Simulation summary

Measurements on TiSe2 (P-3m1) find a = 3.54, c = 6.01 Å (1T). According to r²SCAN+rVV10, 1T-titanium diselenide has an a-axis lattice constant of 3.543 angstrom and a cell length c of 6.083 angstrom.

Experimentally, HoN (Fm-3m) has a smallest direct gap of 1.48 eV (film, optical spectroscopy). At the r²SCAN0 level, rock-salt holmium nitride (using the r²SCAN-relaxed structure) (remark: 4f levels left out) shows a computed Eg^dir of 2.29 eV.

At the r²SCANh level, clinopyroxene CrLiGe2O6 (P21/c) shows an orientation-averaged shear modulus G of 66.5 GPa, a Young's modulus (isotropic average) of 167 GPa, an isotropic Poisson ratio ν of 0.254, an elastic tensor component C11 of 210 GPa, an elastic tensor component C12 of 87.5 GPa and an elastic tensor component C13 of 70.5 GPa.

As measured, AgGaSe2 (I-42d) has a band gap of 1.83 eV. At the HSEsol level, chalcopyrite silver gallium selenide (I-42d) shows a computed Eg^dir of 1.35 eV.

At the DFT-PBEsol level, Zn2P2S6 (C2/m) shows a formation energy per atom of -0.44 eV atom⁻¹.

Measurements on RuIn3 (P42/mnm) find a = 6.995, c = 7.236 Å (powder X-ray diffraction). At the DFT-HSE06 level, RuIn3 (P42/mnm) shows an a-axis lattice constant of 7.007 angstrom and a cell length c of 7.265 angstrom.

At the MS2 level, triclinic FeGeO6H6 (P1) shows a formation energy per atom of -1.17 eV atom⁻¹.

Experiment gives TbScO3 (Pnma) a band gap of 5.61 eV (film, ellipsometry). According to TASK, orthorhombic perovskite terbium scandate (using the r²SCAN-relaxed structure) (remark: 4f levels left out) has a computed bandgap energy of 5.73 eV.